* MgGeO3 (space group P4mm, #99): revPBE+D3(BJ) theoretical direct gap Eg,dir 2.605 eV; vs lab value: MgGeO3 (Pbca): optical gap 5.68 eV (polycrystal, 295 K, diffuse reflectance)
* Mo2NbCN2 (space group P3m1, #156): PET-OMAD-S (machine-learned potential) cell volume per atom 10.3 Å³/atom
* TiMo2SiC4 (space group P3m1, #156), P3m1 ordering, 30% unlike pairs: MS2 average DOS within approximately ±0.4 eV of the Fermi level 0.473 states/eV per atom
* Ga3AlO6 (space group Cm): PBE a-axis lattice constant 12.38 Å, lattice constant b 3.056 Å, cell length c 5.826 Å, calculated density 5.147 g/cm³, mean nearest-neighbour (NN) spacing 1.853 Å, conventional-cell β 103.5 °
* Nb7Co6 (space group R-3m, #166), -1.5% isotropic strain within the (0001) plane: PBE strain perpendicular to the (0001) plane 1.278 %
* W2Co2CuAl3 (space group Pmmm, #47), +1.5% isotropic strain within the (100) plane: PBE average DOS within approximately ±0.2 eV of the Fermi level 0.826 states/eV per atom, elastic strain energy 2.503 meV atom⁻¹, average in-plane stress (σxx + σyy)/2 (tensile > 0) 1.889 GPa
* Fe9PtPdNi (space group Amm2): EAM (force field) compression modulus 137 GPa
* Sc3AlGaN5 (space group Imm2, #44), +1.5% isotropic strain within the (010) plane: PBE theoretical direct gap Eg,dir 1.083 eV
* Al3P2As (space group P3m1, #156), +1% strain applied along the [0001] axis: HSE06@PBE theoretical band-gap energy 1.99 eV
* zinc-blende SiGe (space group F-43m), +1.5% biaxial strain in the (001) plane, other dimensions held: GW (G₀W₀@PBE) theoretical direct gap Eg,dir 1.738 eV
* anatase HfO2 (space group I41/amd), -1% biaxial strain in the (001) plane: GW (G₀W₀@PBE) theoretical direct gap Eg,dir 6.686 eV; vs lab value: unstrained HfO2 (phase not stated): smallest direct gap 5.9 eV
* GeZr2O6 (space group I4/mmm, #139): PBEsol cell volume per atom 10.4 Å³/atom
* Mg2Cd3SeTe4 (space group Cm, #8), in the unit cell of Mg2Zn3SeTe4: vdW-DF-cx directional harmonic mean hole mass ⟨1/mh*⟩⁻¹ 0.298 m0
* SnPb5C4Ge2 (space group P3m1), at 1 GPa: PBEsol a-axis lattice constant 3.628 Å, cell length c 22.14 Å, calculated density 8.870 g/cm³, mean nearest-neighbour (NN) spacing 2.395 Å, shortest Ge–X distance (X in the first shell) 2.784 Å, longest Ge bond length in the first coordination shell 3.054 Å
* CsHgCl3 (space group Pm-3m), on the lattice of CsPbCl3: PW91 (remark: doubtful) average DOS within approximately ±0.2 eV of the Fermi level 0.060 states/eV per atom
* Pb6PAs3 (space group R-3m, #166): LDA (remark: doubtful: it includes the strain energy of another functional's geometry) ΔHf 0.20 eV atom⁻¹
* AlI3O9 (space group P63, #173): HSE03 theoretical band-gap energy 4.27 eV
* Mg4TeSe3 (space group R3m), -2% biaxial strain in the (0001) plane: RPBE cell volume per atom 28.8 Å³/atom
* ZnHfF6 (space group Fm-3m): r2SCAN theoretical direct gap Eg,dir 7.520 eV
* GeSb2S4 (space group R3m, #160), -1% strain applied along the [0001] axis: r2SCAN+rVV10 a-axis lattice constant 3.842 Å, cell length c 38.02 Å, calculated density 4.555 g/cm³, mean nearest-neighbour (NN) spacing 2.641 Å, shortest Sb–X distance (X in the first shell) 2.642 Å, longest Sb bond length in the first coordination shell 2.897 Å
* Hf3SnS8 (space group P2/m, #10): LDA (remark: doubtful: it includes the strain energy of another functional's geometry) ΔHf -1.37 eV atom⁻¹
* Cd2Hg3Se2Te3 (space group Imm2), +3% biaxial strain in the (001) plane: Stillinger-Weber (force field) elastic strain energy 10.09 meV atom⁻¹, average in-plane stress (σxx + σyy)/2 (tensile > 0) 1.681 GPa
* SnAl7 (space group P4/mmm, #123), in the unit cell of GaAl7: r2SCAN average DOS within approximately ±0.2 eV of the Fermi level 0.374 states/eV per atom
* LaZr3Si4 (space group Pm, #6), -0.75% isotropic strain within the (001) plane: PBEsol average DOS within approximately ±0.2 eV of the Fermi level 0.444 states/eV per atom
* SnCl2, 2D sheet: PBEsol E_vac − E_CBM 4.39 eV
* Pt4AgPdSn2 (space group R3m, #160): PBEsol average DOS within approximately ±0.2 eV of the Fermi level 0.404 states/eV per atom
* sphalerite ZnSe: vdW-DF-cx Voigt–Reuss–Hill shear modulus 19.66 GPa, modulus of elasticity (Hill average) 53.81 GPa, elastic stiffness constant C11 83.78 GPa, elastic stiffness constant C12 60.27 GPa, elastic stiffness constant C44 27.75 GPa; vs lab value: shear modulus 28.5 GPa (polycrystal), Young's modulus 70 GPa (CVD material), C11 80.96 GPa (single crystal), C12 48.8 GPa (cubic, 293 K), C44 39.2 GPa (zinc blende)
* MoNi (space group P-6m2, #187): EAM (force field) (remark: without LO-TO splitting) highest Γ-point phonon frequency 237 1/cm
* Co4GeSi3 (space group R3), +2% uniaxial strain along [1-100]: PBE elastic strain energy 3.477 meV atom⁻¹, uniaxial stress (+ tensile, − compressive) 4.975 GPa
* CsO (space group Immm, #71), ε_biax = +2% in the (100) plane, all other strains zero: PBEsol static εr 8.0
* W2C (space group Pbcn, #60), -2.4% isotropic strain within the (001) plane: PBE average DOS within approximately ±0.4 eV of the Fermi level 0.467 states/eV per atom, elastic strain energy 28.80 meV atom⁻¹, average in-plane stress (σxx + σyy)/2 (tensile > 0) -15.67 GPa
* ZnHgS2 (space group P3m1): MACE-MPA-0 (machine-learned potential) elastic stiffness constant C44 18.42 GPa